DFT results

With DFT (r2SCAN), we obtain for Sn4AsI5 (No. 12) a volume of 38 Å³ per atom.
Calculations on Al2Cu4HfY (No. 187) with SOGGA11 yield a volume of 17 Å³ per atom.
Calculations on VRu2Si (Fm-3m) (at 10 GPa) with hybrid DFT (HSE06) (remark: not the ground state) yield a volume of 12 Å³ per atom.
With DFT (PBEsol), we obtain for CaAl2O4 (P21/m) (+1.6% biaxial strain in the (001) plane) a volume of 11 Å³ per atom. As measured, unstrained CaAl2O4 (P21/c) has a volume of 12.73 Å³/atom (diffraction).
With rev-vdW-DF2, we obtain for AlGaBaS4 (No. 125) a volume of 26 Å³ per atom.
With optB86b-vdW, we obtain for Pb4AsSbBr2 (No. 10) a volume of 32 Å³ per atom.
Calculations on TiSi3C4 (No. 25) (+0.5% biaxial strain parallel to (001)) with MS1 yield a volume of 11 Å³ per atom.
Calculations on Sn2Sb2Se5 (No. 8) with DFT (LDA) yield a volume of 27 Å³ per atom.